Simulation summary

* CeTe3 [Cmcm]: BLYP (remark: it relaxed far from the starting structure) mean atomic volume 48 Å^3/atom; vs observed: CeTe3 (Ama2): volume 31.13 Å³/atom (diffraction)
* CsCl-type HfRh: vdW-DF3-opt2 mean atomic volume 17 Å^3/atom; vs observed: volume 16.80 Å³/atom (diffraction)
* Pr₃Ga₃Ge₂O₁₀S₃ [P6̄2c]: DFT (PBE) mean atomic volume 16 Å^3/atom
* erbium monosilicide (ErSi) [Cmcm]: DFT (PBE) mean atomic volume 21 Å^3/atom; vs observed: volume 20.49 Å³/atom (diffraction)
* GdScS₃ [Pnma]: vdW-DF-cx mean atomic volume 21 Å^3/atom; vs observed: volume 21.24 Å³/atom (diffraction)
* CsGdZnTe₃ [Cmcm]: DFT (PBE) mean atomic volume 38 Å^3/atom; vs observed: volume 35.98 Å³/atom (153 K, diffraction)
* bismuth oxyselenide (Bi₂O₂Se) [I4/mmm]: rVV10 mean atomic volume 20 Å^3/atom; vs observed: volume 18.49 Å³/atom (diffraction)
* B2 ScPd: MS2 mean atomic volume 18 Å^3/atom; vs observed: volume 17.69 Å³/atom (diffraction)
* kieserite-type FeSO₄·H₂O: revPBE mean atomic volume 11 Å^3/atom; vs observed: volume 10.12 Å³/atom (diffraction)
* Fe₃Al₂Si₄ [Cmcm]: PET-OMat (a learned potential that was trained on PBE), at its own relaxed structure and not DFT's mean atomic volume 12 Å^3/atom; vs observed: volume 12.81 Å³/atom (293 K, diffraction)
* AlB2-type NbB2 [P6/mmm]: DFT (PBEsol) mean atomic volume 9 Å^3/atom
* ZnCr₂Se₄ [Fd3̄m]: DFT (PBEsol) mean atomic volume 20 Å^3/atom
* B2 RhGa [Pm3̄m]: BEEF-vdW mean atomic volume 14 Å^3/atom; vs observed: volume 13.55 Å³/atom (diffraction)
* calcium metavanadate (CaV₂O₆) [C2/m]: SCAN mean atomic volume 14 Å^3/atom
* Pb₂VO₂(SeO₃)₂Cl [P2₁]: r2SCAN meta-GGA mean atomic volume 16 Å^3/atom; vs observed: volume 15.75 Å³/atom (293 K, diffraction)
* rhombohedral perovskite cesium germanium chloride: r2SCAN0 mean atomic volume 33 Å^3/atom